trigonal Al3GaIn2N6 (#156) by vdW-DF-cx => calculated widest band gap in the vicinity of the Fermi level 1.110 eV, calculated energy gap between occupied and unoccupied states 1.110 eV
tetragonal LaSi2TaO8 (#119), neutral Si vacancy (V_{Si}) (site 2 of 2), 48-atom cell by HSE06@PBE => calculated widest band gap in the vicinity of the Fermi level 4.232 eV, calculated energy gap between occupied and unoccupied states 4.232 eV
GaSe, two-dimensional crystal by DFT-PBE => calculated widest band gap in the vicinity of the Fermi level 2.106 eV, calculated energy gap between occupied and unoccupied states 2.106 eV
rhombohedral ordered ScGa0.5Al0.5O3 (#146), Si atom occupying a Ga lattice site (Si_{Ga}), 1 in 4 by r2SCAN+D3(BJ)-ATM => calculated widest band gap in the vicinity of the Fermi level 4.776 eV, calculated energy gap between occupied and unoccupied states 0.000 eV
Hf2SnGeO8 (Immm), neutral O interstitial, 36-atom cell by HSE03 => calculated widest band gap in the vicinity of the Fermi level 3.902 eV, calculated energy gap between occupied and unoccupied states 3.902 eV
triclinic Al2In2BAs5 (#1), neutral In vacancy (V_{In}) (site 2 of 2), 30-atom cell by optB88-vdW => calculated widest band gap in the vicinity of the Fermi level 0.374 eV, calculated energy gap between occupied and unoccupied states 0.000 eV
K5SnAs3 (P21/c) by DFT-HSE06 => calculated widest band gap in the vicinity of the Fermi level 1.259 eV, calculated energy gap between occupied and unoccupied states 1.259 eV
monoclinic ordered Hf0.5Zr0.5O2 (#7), neutral O vacancy (V_{O}) (site 2 of 4), 24-atom cell by DFT-PBE => calculated widest band gap in the vicinity of the Fermi level 2.152 eV, calculated energy gap between occupied and unoccupied states 1.228 eV
trigonal ordered W0.5Mo0.5SeTe (#156), neutral W antisite on the Mo site (W_{Mo}), 24-atom cell by HSE06@PBE => calculated widest band gap in the vicinity of the Fermi level 1.023 eV, calculated energy gap between occupied and unoccupied states 1.023 eV
trigonal Sn2TiS6 (#164) by DFT-r2SCAN => calculated widest band gap in the vicinity of the Fermi level 0.752 eV, calculated energy gap between occupied and unoccupied states 0.752 eV
trigonal ordered CuGa0.5Al0.5O2 (#164), neutral Al antisite on the Cu site (Al_{Cu}), under -1.2% of biaxial strain in the (0001) plane, 32-atom cell by B3LYP => calculated widest band gap in the vicinity of the Fermi level 1.095 eV, calculated energy gap between occupied and unoccupied states 0.794 eV [measured: undoped CuGa0.5Al0.5O2 (alloy, R-3m): band gap 2.84 eV (optical absorption)]
monoclinic ordered AlP0.75As0.25 (#8) by WC => calculated widest band gap in the vicinity of the Fermi level 1.317 eV, calculated energy gap between occupied and unoccupied states 1.317 eV
MoSTe, neutral Te antisite on the S site (Te_{S}) in a sheet, 36-atom cell by DFT-HSE06 => calculated widest band gap in the vicinity of the Fermi level 1.671 eV, calculated energy gap between occupied and unoccupied states 1.671 eV
monoclinic ordered In0.5Ga0.5AlO3 (#8), neutral O vacancy (V_{O}) (site 3 of 6), 30-atom cell by PBE0@PBE => calculated widest band gap in the vicinity of the Fermi level 4.175 eV, calculated energy gap between occupied and unoccupied states 4.175 eV
3C-SiC by TASK => calculated widest band gap in the vicinity of the Fermi level 1.983 eV, calculated energy gap between occupied and unoccupied states 1.983 eV [measured: band gap 2.2 eV (β (cubic, diamond-type))]
YScInN3 (P3m1), Hf substituting for Y, 1 in 4 by DFT (LDA) => calculated widest band gap in the vicinity of the Fermi level 0.980 eV, calculated energy gap between occupied and unoccupied states 0.000 eV